DFT results

- trigonal Mg$_{3}$S$_{2}$Se (P31m, No. 157): PET-OMat-S (machine-learned potential) formation energy from the elements -1.36 eV per atom
- orthorhombic Ta$_{3}$CB$_{2}$ (Amm2, No. 38): r2SCAN+rVV10 (remark: doubtful: it includes the strain energy of another functional's geometry) formation energy from the elements -0.41 eV per atom
- cubic TaCu (Pm$\bar{3}$m, No. 221): PET-OMat-S (machine-learned potential) formation energy from the elements 0.19 eV per atom
- orthorhombic Al$_{3}$TaLaSr$_{3}$O$_{12}$ (Amm2, No. 38): MACE-MPA-0 (machine-learned potential) formation energy from the elements -3.16 eV per atom
- WTiS2Te2 (P3m1): PBE (remark: doubtful: it includes the strain energy of another functional's geometry) formation energy from the elements -0.62 eV per atom
- hR6-CaSi$_{2}$: r²SCAN formation energy from the elements -0.43 eV per atom; vs observed: formation enthalpy -113.4 kJ/mol, or -0.3918 eV/atom (6-layer polytype, powder, 298 K, Knudsen effusion mass spectrometry and microbalance)
- monoclinic MoNbS$_{4}$ (Pm, No. 6): PBE+D3(BJ) formation energy from the elements -1.10 eV per atom
- monoclinic ZrCrAgSe$_{4}$ (P2/m, No. 10): PBE formation energy from the elements -0.77 eV per atom
- rhombohedral Re$_{3}$MoS$_{4}$Te$_{4}$ (R3m, No. 160): SevenNet-l3i5 (machine-learned potential) formation energy from the elements -0.47 eV per atom
- monoclinic ZnSiN$_{2}$ (P2$_{1}$/c, No. 14): PET-MAD-S 1.6 (machine-learned potential) formation energy from the elements -0.91 eV per atom
- orthorhombic InScYN$_{3}$ (Imm2, No. 44): PBE formation energy from the elements -1.12 eV per atom
- tetragonal Ru$_{3}$Mn (P4/mmm, No. 123): r²SCAN (remark: doubtful) formation energy from the elements 0.25 eV per atom
- tetragonal LaTe$_{2}$ (P4/nmm, No. 129): PBE+D3(BJ) formation energy from the elements -1.44 eV per atom
- orthorhombic ordered TaSi$_{0.5}$Ge$_{0.5}$ (Pmmm, No. 47): MACE-MPA-0 (machine-learned potential) formation energy from the elements -0.13 eV per atom
- HfZr2TiO8 (P-4m2): PBE (remark: doubtful: it includes the strain energy of another functional's geometry) formation energy from the elements -3.40 eV per atom
- InBNSb (R3m): r²SCAN (remark: doubtful: it includes the strain energy of another functional's geometry) formation energy from the elements 0.03 eV per atom
- cubic Eu$_{3}$BaO$_{4}$ (Pm$\bar{3}$m, No. 221): PBE formation energy from the elements -2.65 eV per atom
- rhombohedral ordered Cd$_{0.4}$Zn$_{0.6}$S$_{0.6}$Se$_{0.4}$ (R3m, No. 160): MACE-MPA-0 (machine-learned potential) formation energy from the elements -0.70 eV per atom
- tetragonal Y$_{6}$AlC$_{2}$Pb (P4/mmm, No. 123): LDA formation energy from the elements -0.58 eV per atom
- trigonal Ge$_{2}$Pb$_{5}$C$_{5}$ (P3m1, No. 156): rev-vdW-DF2 formation energy from the elements 1.37 eV per atom
- monoclinic ordered Ge$_{0.75}$Sn$_{0.25}$ (Cm, No. 8): PBEsol formation energy from the elements 0.04 eV per atom
- wurtzite LiBr: PBEsol formation energy from the elements -1.66 eV per atom; vs observed: LiBr (NaCl type, Fm-3m): formation enthalpy -83.9 kcal/mol, or -1.82 eV/atom (298 K)
- orthorhombic Cu$_{3}$Gd$_{2}$KS$_{5}$ (Cmcm, No. 63): PBE+U formation energy from the elements -1.45 eV per atom
- trigonal TiSSe (P3m1, No. 156): rev-vdW-DF2 formation energy from the elements -1.35 eV per atom
- Ti3AlC2 (P63/mmc): PBE formation energy from the elements -0.83 eV per atom
- orthorhombic ordered Zr$_{0.5}$Ti$_{0.5}$Ge (Pmmn, No. 59): r²SCAN (remark: doubtful: it includes the strain energy of another functional's geometry) formation energy from the elements -0.56 eV per atom
- orthorhombic Hf$_{2}$TiKO$_{6}$ (Amm2, No. 38): SCAN (remark: doubtful: it includes the strain energy of another functional's geometry) formation energy from the elements -3.22 eV per atom
- monoclinic CoPdSi$_{2}$ (P2$_{1}$/m, No. 11): r2SCAN+rVV10 (remark: doubtful: it includes the strain energy of another functional's geometry) formation energy from the elements -0.47 eV per atom
- Ga2AsP (P21/m): PET-MAD-S 1.6 (machine-learned potential) formation energy from the elements -0.34 eV per atom
- monoclinic MoRe$_{3}$S$_{5}$Se$_{3}$ (Pm, No. 6): PBE+D3(BJ) formation energy from the elements -0.48 eV per atom
- Cu$_{2}$Al$_{2}$HfSnO$_{8}$ (Imm2, No. 44): r²SCAN formation energy from the elements -2.24 eV per atom
- MgGeO3 (C2/c): MACE-MPA-0 (machine-learned potential) formation energy from the elements -2.29 eV per atom; vs observed: MgGeO3 (phase not stated): formation enthalpy -1208.3 kJ/mol (298 K)